Simulation summary

- Sc3In2AlN6 (C2/m), -2.4% (001) biaxial strain: DFT-PBEsol V/N 11 Å3/atom
- SnSiO4 (P2), +1.5% [100] uniaxial strain: MACE-MPA-0 (machine-learned potential) V/N 15 Å3/atom
- CGe2Si5 (R3m): SevenNet-0 (machine-learned potential) V/N 18 Å3/atom
- Ga5Al3N8 (Cm), Cm ordered phase, 58% dissimilar pairs: DFT-PBEsol V/N 11 Å3/atom
- CdSn3O4 (P4mm): MACE-MPA-0+D3(BJ) (machine-learned potential) V/N 18 Å3/atom
- Y2BiO2 (I4/mmm), +1.5% (001) biaxial strain: DFT (LDA) V/N 19 Å3/atom
- CoNiGe2 (Pmn2_1), -2% (001) biaxial strain: DFT (LDA) V/N 12 Å3/atom
- Zn3SeTe2 (P3m1): Stillinger-Weber (force field) V/N 26 Å3/atom
- Mg2CrWO8 (Amm2): DFT-PBEsol V/N 13 Å3/atom
- TaVO5 (Cm), +1.5% uniaxial strain along [100]: DFT-PBEsol V/N 13 Å3/atom; vs experimental value: unstrained TaVO5 (Pnma): volume = 16.19 Å³/atom (diffraction)
- In2AlP3 (P3m1): PBE+D3(BJ) V/N 24 Å3/atom
- YScGa4N6 (Cm): DFT-PBEsol V/N 13 Å3/atom
- ZrN (P6_3/mmc): TPSS V/N 14 Å3/atom; vs experimental value: ZrN (Fm-3m): volume = 11.99 Å³/atom (diffraction)
- cuprostibite (Cu2Sb): DFT-PBE (remark: doubtful) V/N 17 Å3/atom; vs experimental value: volume = 16.28 Å³/atom (diffraction)
- GaAl5P6 (Cm): PET-MAD-S 1.6 (machine-learned potential) V/N 20 Å3/atom
- Si2GeC (Cm), +1% [010] uniaxial strain: DFT-PBEsol V/N 15 Å3/atom
- LiAlH4 (P-43m), +1.5% (110) biaxial strain: DFT-PBEsol V/N 11 Å3/atom; vs experimental value: unstrained LiAlH4 (P21/c): volume = 11.47 Å³/atom (diffraction)
- Hf2S (P63/mmc), at 4 GPa: PET-MAD-S 1.6 (machine-learned potential) V/N 19 Å3/atom
- HfTi5N6 (C2/m), -0.8% (010) biaxial strain: DFT (LDA) V/N 9 Å3/atom
- Fe5Co (P-3m1): DFT-PBE V/N 11 Å3/atom
- Cu2PbSnSe5 (P3m1): DFT (LDA) V/N 21 Å3/atom
- Sr2BN2Br (R-3m): BLYP V/N 23 Å3/atom
- Lu4NiGa12 (Im-3m): DFT-PBE V/N 18 Å3/atom
- TiCrAlC (P-3m1), +2% (0001) biaxial strain: DFT-PBE V/N 13 Å3/atom